At the WC level, the (010) surface plane of orthorhombic Hf2Ta3C5 (space group Immm, No. 71) (film 6.8 angstroms in thickness) shows a D(E) averaged from about 0.2 eV below to about 0.2 eV above E_F of 0.201 states/eV per atom. At the PBEsol level, the (11-20) surface plane of rhombohedral ordered Cd0.5Zn0.5O (space group R3m, No. 160) (film 5.0 angstroms in thickness) shows a valence band maximum below the vacuum level of 5.72 eV. At the SCAN level, a neutral V_La center in AuCu3-type LaPd3 (palladium-rich, 32 atoms/cell) (remark: doubtful: it includes the strain energy of another functional's geometry) shows a formation enthalpy of 2.26 eV. According to HSE06@PBE, the (001) surface plane of scheelite-type CaSeO4 (film 8.7 angstroms in thickness) has a calculated bandgap energy of 5.57 eV. At the WC level, Al substituting for Mg (next to 6 Se) in Mg3SSe2 (space group P-3m1) (16.7% Al) (remark: doubtful) shows a total spin magnetic moment of the cell of 0.138 μ_B and a maximum local spin moment of 0.034 μ_B. According to PBEsol, orthorhombic TiSnO4 (space group Pmn2_1, No. 31) has a ΔE_f of -2.42 eV atom⁻¹. According to PBE, a neutral Be vacancy in KBe2BO3F2 (space group R32) (36-atom cell) has a total spin magnetic moment of the cell of 2 μ_B and a maximum local spin moment of 0.333 μ_B. At the vdW-DF-cx level, a 2D sheet of monoclinic Sn3S2 (space group P2_1/m, No. 11) (thickness 1 layer) shows an electron work function of 4.46 eV. At the PBEsol level, a neutral Mo_Si center in cubic MoNiSi (space group F-43m, No. 216) (24-atom supercell, elemental reference states) shows a formation enthalpy of 1.19 eV. At the PBEsol level, tetragonal Nb5VAs2 (space group P-4m2, No. 115) shows a ΔE_f of -0.40 eV atom⁻¹. According to PBEsol, Sc2S2Se (space group I-4m2) has a volume of 23.5 Å3/atom. According to r²SCANh, a neutral P_As center (next to 3 Al and 1 In) in trigonal InAl2As2P (space group P3m1, No. 156) (54-atom simulation cell) has a calculated max. energy gap near E_F of 2.383 eV and a calculated occupied-unoccupied gap of 2.383 eV. According to PBEsol, tetragonal FeNi6In (space group P4/mmm, No. 123) has an a-axis length of 3.599 Å and a unit-cell parameter c of 7.115 Å. According to rSCAN, rhombohedral ordered Zn0.5Cd0.5Ge0.5Si0.5O3 (space group R3, No. 146) (remark: doubtful) has a hole conductivity effective mass (directional harmonic mean) of 2.658 m0. According to PBE0, beta-HgS has a calculated bandgap energy of 0.00 eV. Experiment gives HgS (F-43m) an optical gap of 0.54 eV (film, absorption edge from transmission and reflection). According to HSE06, ScGa2AlO6 (space group R3) has a calculated bandgap energy of 5.46 eV. At the PBE level, rhombohedral ordered InGa0.5Al0.5O3 (space group R3, No. 146) shows an a-axis length of 5.227 Å and a unit-cell parameter c of 14.22 Å. At the PBE level, the (100) surface plane of tetragonal YPtGa3 (space group I-4m2, No. 119) (film 8.1 angstroms in thickness) shows an electron work function of 4.19 eV. According to PBEsol, the (110) surface plane of tetragonal Hf2ZrCN2 (space group I4mm, No. 107) (film 6.8 angstroms in thickness) has a surface energy γ of 1.75 J m-2. According to PBEsol, the (110) surface plane of L21 Ru2FeSn (film 8.7 angstroms in thickness) has an average nearest-neighbor distance ⟨d_NN⟩ of 2.565 Å, a film thickness (nucleus to nucleus) of 7.079 Å and a separation of the closest pair of atoms of 2.525 Å. According to PBE, monoclinic Ta2NbVN4 (space group Cm, No. 8) has an a-axis length of 5.822 Å, a unit-cell parameter b of 5.672 Å and a unit-cell parameter c of 5.821 Å. According to PBEsol, a Sb_Ge center (site 1 of 2) in tetragonal ScGe2NbO8 (space group I-4, No. 82) (1 in every 4 substituted) (remark: doubtful) has a ΔE_sub of 2.20 eV. At the PET-OMat-S (machine-learned potential) level, the (10-10) surface of MoRuP (space group P-62m) (5.2 Å film) shows a surface energy γ of 2.44 J m-2. According to PBE, an In_W center in a sheet of WTe2 (1 in every 12 substituted) (remark: doubtful) has a ΔE_sub of 2.13 eV.